Computed values

crystal; space group; system; functional; Θ_D (elastic) [K]; experimental value
MgGeN2; R-3m, rhombohedral; -; GGA-PBE; 801.4; -
face-centered cubic Au; -; -; GGA-PBE; 132.4; Debye temperature 165 K (fcc)
BaMgS2; P4/mmm, tetragonal; -; GGA-PBEsol; 323.8; -
CoCuAl2; Fm-3m, cubic; -; GGA-PBEsol; 493.4; -
CsSnAs; P63mc; -; PBEsol+D3(BJ); 187.8; -
w-InN; -; +3.6% (0001) biaxial strain; GGA-PBEsol; 372.8; unstrained InN (wurtzite, P63mc): Debye temperature 660 K (calorimetric, calorimetry)
MoAs; I41md, tetragonal; -; GGA-PBEsol; 421.6; -
ordered Sc0.25Al0.75N; Cm, monoclinic; -; PET-OMAD-S (machine-learned potential); 715.6; -
hcp Cd; -; -; GGA-PBEsol; 184.7; Debye temperature 209 K (calorimetric, low-temperature limit)
NbAs; P63/mmc; -; GGA-PBEsol; 361.8; NbAs (Weyl semimetal phase, I41md): Debye temperature 450 K (single crystal, calorimetric, thermal relaxation calorimetry)
GeSi3; P3m1; -; GGA-PBEsol; 517.9; -
alpha-Ti; P63/mmc, hexagonal; under 5 GPa; GGA-PBEsol; 404.4; Ti (P63/mmc) at ambient pressure: Debye temperature 425 K (calorimetric, from low-temperature specific heat, critically selected value)